DFT results

BaAg2SiS4 (I222, #23) / r2SCAN meta-GGA / shear modulus: 18 GPa / modulus of elasticity in tension: 49 GPa
BeGeN2 (210) surface (Pna21, #33) / r²SCAN+rVV10 / E_surf: 2.54 J m⁻²
Dy2Mo2O7 (Fd-3m), (110) surface / r2SCAN meta-GGA / E_surf: 1.39 J m⁻²
MgGaO(PO4) (C2/c) / r2SCAN meta-GGA / K_0: 164 GPa
Sr2CuIn3 (11-2) surface (Cm, #8) / r2SCAN meta-GGA / E_surf: 0.68 J m⁻²
TaMoN (P4/nmm, #129) / DFT (PBEsol) / atomic volume: 12.1 Å³ per atom [experimental value: volume = 12.34 Å³/atom (diffraction)]
CF4 (C2/c) / r²SCAN+D4 / enthalpy of formation: -2.02 eV per atom
MnAu3 (P63/mmc, #194) / r2SCAN meta-GGA / maximum local magnetic moment: 4.36 μ_B / magnetization: 0.00 T / magnitude of the spin polarization at the Fermi level: 0.00 % / magnetic energy difference ΔE = E_other − E_FM (lowest-energy other order): -19 meV per magnetic atom
MgTi3N4 (Cmmm) / PBEsol+DMFT at 600 K / spectral weight on magnetic ions normalised to the total at the poorer edge of the DMFT energy gap, assigned 0 if there is no gap or a broad band sets it: 0.00 %
MgFe2O(PO4)2 (Pnma) / r²SCAN+U / total magnetic moment per atom: 0.00 μB/atom
Sc4Fe3Ga16 (P4/mmm, #123) / r2SCAN meta-GGA / shear modulus: 52 GPa / modulus of elasticity in tension: 132 GPa
W7Cr (Im-3m, #229) / r2SCAN meta-GGA / atomic volume: 15.4 Å³ per atom
MgSc2Te4 (Fd-3m, #227) / r²SCAN+rVV10 / total magnetic moment per atom: 0.00 μB/atom
Y6VO12 (R-3, #148) / r2SCAN meta-GGA / enthalpy of formation: -3.49 eV per atom
Ti3NbC4 (R-3m, #166) / r2SCAN meta-GGA / calculated electronic band gap: 0.00 eV
Ti2Cr4Si5 (Ibam) / r2SCAN meta-GGA / total magnetic moment per atom: 0.00 μB/atom
β-BaZn2As2 (I4/mmm, #139) / r²SCAN+rVV10 / crystal density: 6.13 g/cm^3 / E_hull (compound itself excluded from the hull): 27 meV/atom / cohesive energy: 3.16 eV per atom / DOS at the Fermi level: 0.01 per eV per atom
cubic diamond (C) / r2SCAN meta-GGA / enthalpy of formation: 0.11 eV per atom [experimental value: formation enthalpy = 1.9 kJ/mol (diamond)]
BaCuV2O7 (Pnma, #62) / r²SCAN+U / shear modulus: 34 GPa / modulus of elasticity in tension: 91 GPa
cuprite (Cu2O) / r2SCAN meta-GGA / average voltage vs. Li down to 1.5 V: 2.20 V / specific capacity for lithium down to 1.5 V: 375 mAh/g / volume expansion on discharge to 1.5 V vs. Li metal: 22 % / capacity fraction attributable to Cu if fully reduced: 100 %
PaV3O6 (R3, #146) / r2SCAN meta-GGA / atomic volume: 11.5 Å³ per atom
monoclinic ZrO2 (P21/c) / HSE06 hybrid DFT / calculated minimum direct band gap: 5.26 eV [experimental value: smallest direct gap = 5.3 eV (monoclinic, electron energy loss spectroscopy)]
Sb2TeBr (R-3m), (0001) surface / r²SCAN+rVV10 / E_surf: 0.14 J m⁻²
Sr2CaMoO6 (P21/c) / the RPA on formation and cohesion (on r²SCAN's orbitals) / atomisation energy per atom within the random phase approximation (RPA): 5.44 eV per atom / energy of formation from the elements within the RPA: -2.87 eV per atom